Calculated properties

According to r2SCAN+U, rhombohedral K2Ni3F8 (R-3m) (remark: the magnetic order is undecided) has a highest magnetic moment on any atom of 1.75 Bohr magnetons, a saturation magnetic polarisation J_s of 0.36 T and a min(E_non-FM) − E_FM of 0.0 meV per magnetic atom. According to an optimally tuned hybrid (PBE-based), Ag3CuCl4 (Pmn21) has a tuned amount of Fock exchange in the short range of 31.6 % and a second central moment of the Wannier function used in the tuning procedure of 3.30 Å². According to HSE06 hybrid DFT, orthorhombic NaGe3P3 (Pmc2_1) has a computed VBM–CBM gap of 1.80 eV. In experiments on it, the band gap is 2.06 eV (powder, diffuse reflectance). According to HSE06 hybrid DFT, tetragonal KGa3 (I-4m2) has a computed minimum direct band gap of 0.68 eV. According to Kwant, on bands from HSE06 with spin-orbit coupling, tetragonal CuInGeS4 (I-4) has a forward-bias peak tunneling current of -0.5 log₁₀ of A/cm², a zero-bias tunneling resistance of -1.2 log₁₀ of Ω cm² and a J_tunnel at 0.3 V reverse bias of 1.9 log₁₀ of A/cm². According to r2SCAN meta-GGA, tetragonal HfNi2Si3 (I4/mmm) has a volumetric mass density of 6.93 g cm⁻³, an E_compound − E_competing phases of 211 meV/atom, an E_coh of 5.39 eV atom⁻¹ and a DOS at the Fermi level of 0.51 per eV per atom. According to r2SCAN meta-GGA, orthorhombic RbLa2CuS4 (Cmcm) has a lattice contribution to the thermal conductivity along a at room temperature (Boltzmann transport, r2SCAN functional) of 2.15 W m-1 K-1, a b-axis lattice thermal conductivity at room temperature from the Boltzmann transport equation with r2SCAN of 1.34 W m-1 K-1, a c-axis phonon thermal conductivity κ_ph at room temperature (Boltzmann transport equation, r²SCAN meta-GGA) of 1.60 W m-1 K-1, a phonon mean-free-path at a normalised accumulated thermal conductivity of 0.5 at room temperature (Peierls–Boltzmann equation, r²SCAN) of 32.1 nm, a r2SCAN-BTE orientationally averaged lattice thermal conductivity at room temperature in the isotopically pure limit of 1.70 W m-1 K-1 and a four-phonon (4ph) share of scattering among the phonons responsible for heat transport at room temperature from the Peierls–Boltzmann equation in r2SCAN of 16.0 %. At the Boltzmann equation in r2SCAN level, tetragonal Sr3Ag2O5 (I-4m2) (temperature: 300) (remark: without scattering by electrons; metallic, and in good metals electrons carry most of the heat; the lattice part leaves out scattering by electrons, so may be too high) shows an orientation-averaged phonon thermal conductivity at room temperature from r²SCAN Boltzmann transport calculations of 3.22 W m-1 K-1, a lowest directional κ_L at room temperature (r2SCAN) of 1.47 W m-1 K-1 and an anisotropy factor κ_lat(max)/κ_lat(min) at room temperature from the BTE with the r2SCAN meta-GGA of 2.77.